DFT results

monoclinic Rh4Y3La (Cm) by N12 -> atomic volume 21.2 Å³/atom
AgCuIn (I4mm), -4.5% biaxial strain in the (100) plane by TM -> atomic volume 16.3 Å³/atom
orthorhombic lanthanum yttrium oxide (Pnma), under 6 GPa pressure by r2SCAN+D3(BJ)-ATM -> atomic volume 14.6 Å³/atom
orthorhombic Ga3NP2 (Imm2) by MS-PBEl -> atomic volume 17.1 Å³/atom
monoclinic ordered CuAlS0.5Se1.5 (C2) by r2SCAN50 -> atomic volume 20.9 Å³/atom
rhombohedral ordered Mg0.25Cd0.5Zn0.25Te (R3m) by DFT (LDA) -> atomic volume 31.8 Å³/atom
PbO2 (Pnnm), at 1.5 GPa by MACE-MPA-0 (machine-learned potential) -> atomic volume 14.6 Å³/atom [experiment: PbO2 (P42/mnm) at ambient pressure: volume 13.87 Å³/atom (diffraction)]
triclinic ordered Zn0.5Hg0.5Se0.25S0.75 (P1) by DFT-r2SCAN -> atomic volume 23.1 Å³/atom
cubic PtPdNb6 (Pm-3) by DFT-PBEsol -> atomic volume 16.8 Å³/atom
rhombohedral ordered Mg0.75Zn0.25Se (R-3m) by DFT-r2SCAN -> atomic volume 20.0 Å³/atom
tetragonal VTiAs (P4/nmm) by SCAN -> atomic volume 15.7 Å³/atom
MoNi3 (P63/mmc) by BEEF-vdW -> atomic volume 12.1 Å³/atom [experiment: MoNi3 (Pmmn): volume 11.90 Å³/atom (diffraction)]
monoclinic H2HgF4 (C2/m), under 6 GPa pressure by rVV10 -> atomic volume 10.3 Å³/atom
rhombohedral zinc silicon nitride (R3m), under 6 GPa pressure by PET-OMat-S (machine-learned potential) -> atomic volume 10.4 Å³/atom
orthorhombic In2AgBaGe (Imm2) by PET-OMat-S (machine-learned potential) -> atomic volume 27.2 Å³/atom
MgZrCu (P4/nmm) by DFT-PBEsol -> atomic volume 18.3 Å³/atom